First-principles data

Zn₂SnSiP₄ in C2, monoclinic was studied in HSE06, where its mean electron effective mass equals 0.45 electron masses.
Selenium at the tellurium position (Se_Te) (next to 1 Ag and 2 In) in AgIn₅Te₈ in P4̄2m, tetragonal (on 1 of 16 sublattice sites) was studied in AM05 (remark: doubtful: it includes the strain energy of another functional's geometry), where its substitution energy equals -0.3 eV.
Within PBEsol, a neutral Nb vacancy in CsBiNb2O7 in Pmc21 (44-atom cell, from the pure elements) (remark: doubtful) is found to have a formation energy of 12.3 eV.
Within HSE06, beta-Nb₂C is found to have a density of states within about 0.4 eV of the Fermi level of 0.342 states/eV per atom.
A neutral magnesium monovacancy (V_Mg) in Mg₂Pt₃Pd₈ in P1̄, triclinic (26 atoms/cell) was studied in rev-vdW-DF2, where its density of states within about 0.4 eV of the Fermi level equals 1.203 states/eV per atom.
A neutral arsenic monovacancy (V_As) (5-fold site) in La₂Ir₄GaAs₃ in P4̄m2, tetragonal (30 atoms/cell) was studied in HSE06, where its density of states within about 0.4 eV of the Fermi level equals 0.355 states/eV per atom.
Within PBEsol, CoAg₃Zn₄ in P4/mmm, tetragonal is found to have a lowest optical phonon at the zone centre (negative if imaginary) of 56.50 cm⁻¹.
Within rev-vdW-DF2, neutral antisite magnesium on the ruthenium sublattice (Mg_Ru) in Mg₃Ru₃Ga₂B in P6̄2m, hexagonal (vs. pure elements, 27 atoms/cell) (remark: doubtful: it includes the strain energy of another functional's geometry) is found to have a formation energy of 0.8 eV.
Within r²SCAN, Ga substituting for Zn (4-fold site) in Sr2Zn3InAl4 in C222 (1 in 9) is found to have a lattice constant a of 6.190 Å, a lattice constant b of 6.202 Å, a lattice constant c of 11.27 Å, a mean distance from the doped site to its 4 nearest neighbours of 2.750 Å and a change in volume per atom of 0.374 %.
Ni₂Si in P6̄2m, hexagonal was studied in OFR2, where its volume equals 11 Å³ per atom. Experimentally, Ni2Si (P63/mmc) has a volume of 10.22 Å³/atom (diffraction).
Zr2PdAu3 in P4mm was studied in r²SCAN-L, where its density of states within about 0.4 eV of the Fermi level equals 0.438 states/eV per atom.
A (100)-oriented surface of Ni₂CuIn in I4̄m2, tetragonal (thickness t = 5.6 Å) was studied in LDA, where its density of states within about 0.2 eV of the Fermi level equals 1.038 states/eV per atom.
A (112̄0)-oriented surface of beta-Ta₂N (thickness t = 7.9 Å) was studied in N12, where its work function equals 3.5 eV.
Within r²SCAN, a (001)-oriented surface of LaIrGe₂ in Cmcm, orthorhombic (thickness t = 6.6 Å) is found to have a mean distance to the nearest neighbour of 2.640 Å, a distance between the film's outermost nuclei of 4.544 Å and a shortest distance between two atoms of 2.425 Å.
The (11-20) surface of BaMoF6 in R-3 (15.9 Å film) was studied in HSE06 (remark: doubtful: the result may owe much to the strain of another method's geometry), where its ionization potential equals 5.9 eV.
Within LDA, a sheet of InS in R-3m (1 layer) is found to have a theoretical band gap of 1.6 eV. In the lab, bulk InS (orthorhombic, Pnnm) shows a band gap of 2.07 eV (4.2 K).
Within HSEsol, Hf₆VAs₂ in P31m, trigonal is found to have a density of states within about 0.4 eV of the Fermi level of 0.562 states/eV per atom.
Sb substituting for S (site 3 of 3) in HfSn3S3Se5 in P3m1 (1 in 9) was studied in r²SCAN+D3(BJ) (remark: doubtful: it includes the strain energy of another functional's geometry), where its substitution energy equals 2.2 eV.
Within r²SCAN, a (100)-oriented surface of HfRhPtIn in I4̄m2, tetragonal (thickness t = 6.3 Å) is found to have a surface energy of 1.8 J/m².
Within r²SCAN+rVV10, a (001)-oriented surface of Nb₂CoSi₂ in C2/m, monoclinic (thickness t = 15.9 Å) is found to have a density of states within about 0.2 eV of the Fermi level of 0.551 states/eV per atom.
A neutral cobalt monovacancy (V_Co) in Fe₉Co₂Pt in P4/mmm, tetragonal (vs. pure elements, 24 atoms/cell) was studied in r²SCAN, where its formation energy equals 2.5 eV.
Arsenic at the nitrogen position (As_N) (next to 4 Ga) in ordered Ga₀.₈Al₀.₂N in Imm2, orthorhombic (on 1 of 25 sublattice sites) was studied in r²SCAN+D3(BJ)-ATM (remark: doubtful: it includes the strain energy of another functional's geometry), where its substitution energy equals 3.3 eV.
Sc₂Rh₄Zn₂B in I4/mmm, tetragonal was studied in PBEsol, where its formation energy equals -0.7 eV per atom.
Within r²SCAN+rVV10, a (100)-oriented surface of SrNiGe₃ in I4mm, tetragonal (thickness t = 6.5 Å) is found to have a surface energy of 1.0 J/m².